## Pb2BiTaO6 [Amm2], +1.5% biaxial strain parallel to (100)
DFT-PBEsol results
volume: 17.0 Å³/atom

## NaCuH2S2 [Pccm], -0.5% biaxial strain parallel to (010)
DFT-r2SCAN results
volume: 16.2 Å³/atom

## rutile HfO2
RPBE results
volume: 13.0 Å³/atom
expt.: HfO2 (P21/c): volume 11.53 Å³/atom (diffraction)

## MgZn4Se5 [R3m]
PBE+D3 results
volume: 23.9 Å³/atom